Simulation summary

optB88-vdW gives PtYSb (F-43m) an average volume per atom of 24.5 Å^3/atom. As measured, it has a volume of 23.05 Å³/atom (diffraction).
PET-OMAD-S (machine-learned potential) predicts that ZnCa2P2 (I4/mmm) has an average volume per atom of 25.0 Å^3/atom.
PBE+U predicts that Cr5Rb4O12 (P1) has a computed E_CBM − E_VBM over the mesh k-points only (may exceed the true Eg, taken as 0 if below 0.1 eV) of 0.66 eV.
DFT-r2SCAN gives TiZrPb2O6 (I4mm) ((001)-plane biaxial strain: -1.6%) (remark: doubtful) an average in-plane stress (σxx + σyy)/2 (tensile > 0) of -2.842 GPa.
PBE+U predicts that Co2InAlO5 (P63/mmc) has a largest single-site spin moment (m_max) of 2.700 μ_B.
PET-MAD-S 1.6 (machine-learned potential) predicts that Cd3SSeTe (P3m1) has a formation enthalpy of -0.69 eV/atom.
DFT-PBEsol predicts that PbZr3O4F6 (Fm-3m) (at 12 GPa) (remark: without LO-TO splitting) has a highest optical phonon frequency at Γ of 693 cm^-1.
AM05 gives SbPt7 (Fm-3m) a computed band-gap energy of 0.00 eV.
PET-OMat-S (machine-learned potential) gives MnFe3Pd2Pt2 (P4mm) (-2.4% uniaxial strain along [001]) an average volume per atom of 14.1 Å^3/atom.
PET-OMat-S (machine-learned potential) predicts that NbNaO3 (Amm2) has an average volume per atom of 13.1 Å^3/atom. When NbNaO3 (Pbcm) is measured, the volume is 11.89 Å³/atom (diffraction).
DFT-HSE06 gives Nb3TaAs2P2 (Cm) (uniaxially strained by -0.8% along [010]) a computed band-gap energy of 0.00 eV.
TPSS predicts that TiMnO3 (R3c) (P = 4 GPa) has a magnetic moment per atom of 0.00 μB/atom.